First-principles data

| Compound | Space group | Case | Functional | Remark | Volume [Å³ per atom] | experiment |
|---|---|---|---|---|---|---|
| trigonal TiO₂ | P3₂21 | - | DFT-LDA | - | 15 | TiO2 (P42/mnm): volume = 10.41 Å³/atom (diffraction) |
| orthorhombic NaCaAsO₄ | Pnma | +1.5% biaxial strain parallel to (001) | DFT (PBE) | - | 15 | unstrained NaCaAsO4 (Pnma): volume = 14.32 Å³/atom (173 K, diffraction) |
| cubic Cu | Fm3̄m | - | DFT (PBE) | - | 12 | volume = 11.81 Å³/atom (diffraction) |
| rhombohedral Li₂TaNbO₆ | R3 | -0.5% biaxial strain parallel to (0001) | PET-OMat-S+D3(BJ) (machine-learned potential) | - | 11 | - |
| orthorhombic Ta₂SiGe | Pmm2 | +1.5% [010] uniaxial strain | DFT (PBEsol) | - | 16 | - |
| AlB2-type NbB2 | P6/mmm | +2.4% biaxial strain in the (0001) plane | PET-OMAD-S (machine-learned potential) | - | 9 | - |
| orthorhombic In₂AlGaP₂As₂ | Fmm2 | - | DFT (PBEsol) | - | 24 | - |
| thiospinel CuCr₂S₄ | - | at 1.5 GPa | DFT (PBEsol) | - | 16 | CuCr2S4 (Fd-3m) at ambient pressure: volume = 16.88 Å³/atom (diffraction) |
| cubic TiSi | F4̄3m | - | DFT (PBEsol) | - | 23 | - |
| cubic Cs₂SeBr₆ | Fm3̄m | - | DFT (PBEsol) | - | 34 | - |
| cassiterite (SnO₂) | - | - | r2SCAN meta-GGA | - | 12 | volume = 11.92 Å³/atom (diffraction) |
| W2CoPtP2 | Pmn21 | -0.5% biaxial strain in the (001) plane | PET-MAD-S 1.6 (machine-learned potential) | - | 13 | - |
| orthorhombic In₂Ga₂SeTe₃ | Pmm2 | at 4.5 GPa | r2SCAN meta-GGA | - | 25 | - |
| C15 CaAl₂ | - | - | DFT (PBEsol) | - | 21 | volume = 21.49 Å³/atom (diffraction) |
| rhombohedral SiGe | R3m | - | GFN1-xTB (tight binding) | - | 23 | - |
| GaAlBAs3 | P3m1 | +0.8% biaxial strain in the (0001) plane | DFT (PBE) | - | 21 | - |
| monoclinic GeSi₂C₂Sn | Cm | +1% [010] uniaxial strain | PET-OMAD-S (machine-learned potential) | - | 15 | - |
| hexagonal TiSb | P6₃/mmc | - | DFT (PBE) | - | 22 | - |
| kagome LuMn₆Sn₆ | P6/mmm | -1% biaxial strain parallel to (0001) | MACE-MPA-0 (machine-learned potential) | - | 18 | - |
| rhombohedral Sn₃Ge₆Si | R3m | - | DFT-LDA | - | 25 | - |
| trigonal LaAlO₃ | P3m1 | - | DFT (PBEsol) | - | 13 | LaAlO3 (Pm-3m): volume = 11.08 Å³/atom (diffraction) |
| trigonal Ag₂CuSn | P3m1 | at 2.5 GPa | DFT-LDA | - | 17 | - |
| orthorhombic HfZr₂TiO₈ | Cmmm | -1% biaxial strain parallel to (001) | DFT (PBE) | - | 12 | - |
| monoclinic Na₄Cu₂CrO₆ | Cm | - | PBE+U | - | 15 | - |
| Sc2S2Se | P-3m1 | - | DFT-LDA | - | 26 | - |
| monoclinic Hg₅SeTe₄ | Cm | +1% biaxial strain parallel to (001) | PET-OMat-S+D3(BJ) (machine-learned potential) | - | 34 | - |
| rhombohedral HgO | R3m | - | MACE-MPA-0 (machine-learned potential) | - | 19 | HgO (Imm2): volume = 16.13 Å³/atom (diffraction) |
| monoclinic Mn₂FeNi | P2/m | +0.8% biaxial strain parallel to (001) | MEAM (force field) | - | 12 | - |
| orthorhombic DyFePb | Pnma | - | DFT (PBE) | - | 22 | - |
| rhombohedral NbW₄ | R3̄m | - | PET-OMat-S (machine-learned potential) | - | 17 | - |
| BiMnO3 | R3m | -3% biaxial strain in the (11-20) plane | DFT (PBE) | - | 12 | - |
| monoclinic Ni₄GeSi₃ | Pm | +2% biaxial strain parallel to (001) | GFN1-xTB (tight binding) | doubtful: it relaxed to a cell whose proportions differ from the given one's by over 8% | 14 | - |